## Ta2CrC3 [No. 71], +1% biaxial strain in the (001) plane
MACE-MPA-0 (machine-learned potential) results
strain energy per atom: 3.334 meV/atom
mean in-plane stress σ_∥ (positive = tensile): 5.094 GPa

## β-quartz SiO2
PBE+D3 results
cell volume per atom: 13.9 Å³/atom
expt.: volume 13.23 Å³/atom (diffraction)

## monoclinic Ag2CO3
DFT-PBE results
unit-cell edge length a: 3.351 Å
unit cell dimension b: 9.747 Å
cell length c: 5.061 Å
volumetric mass density: 5.595 g cm⁻³
mean nearest-neighbour (NN) spacing: 1.604 Å
lattice parameter β (conventional cell): 98.00 degrees
expt.: a = 4.852, b = 9.553, c = 3.255 Å (diffraction structure refinement, on the paper's own axes), density 6.077 g/cm³ (monoclinic, 293 K)

## rocksalt LiCl [No. 225], +2% biaxial strain in the (110) plane
DFT (LDA) results
lowest Γ-point phonon frequency excluding acoustic modes (imaginary reported as negative): 181.8 1/cm

## Ga2AlP2As [No. 156], on the lattice of In2AlP2As
MACE-MPA-0 (machine-learned potential) results
Hill-averaged shear modulus G_H: 31.15 GPa
isotropic Young's modulus in the Voigt–Reuss–Hill (VRH) scheme: 71.19 GPa
elastic stiffness coefficient c11: 81.03 GPa
elastic stiffness coefficient c12: 13.72 GPa
elastic stiffness coefficient c13: 6.37 GPa
elastic stiffness coefficient c33: 83.82 GPa

## GaAlP2 [No. 156]
DFT (LDA) results
Hill-averaged shear modulus G_H: 51.22 GPa
isotropic Young's modulus in the Voigt–Reuss–Hill (VRH) scheme: 129.0 GPa
elastic stiffness coefficient c11: 164.5 GPa
elastic stiffness coefficient c12: 58.35 GPa
elastic stiffness coefficient c13: 41.37 GPa

## Pb2ZrHfO6 [No. 99]
DFT-PBE results
volumetric mass density: 8.791 g cm⁻³
mean nearest-neighbour (NN) spacing: 2.148 Å
unit-cell edge length a: 5.878 Å
cell length c: 4.265 Å
average distance from the Hf site to the atoms in its nearest-neighbour shell: 1.991 Å

## HfFe6Ge6 [No. 191], spins ferromagnetic
DFT-PBE results
remark: doubtful: it includes the strain energy of another functional's geometry
E_f: -0.21 eV/atom

## Si3C [No. 115], +2.4% biaxial strain in the (001) plane
Tersoff (force field) results
remark: without LO-TO splitting
highest optical phonon frequency at Γ: 828 1/cm

## Ge2ZrSnO6 [No. 160], +2% biaxial strain in the (10-10) plane, other dimensions held
DFT (LDA) results
average electron effective mass: 0.76 m_0

## TaTiN2 [No. 44]
MACE-MPA-0 (machine-learned potential) results
bulk modulus B_0: 329 GPa

## InGaNAs [R3m]
DFT-PBE results
average DOS within approximately ±0.2 eV of the Fermi level: 0.281 states/eV per atom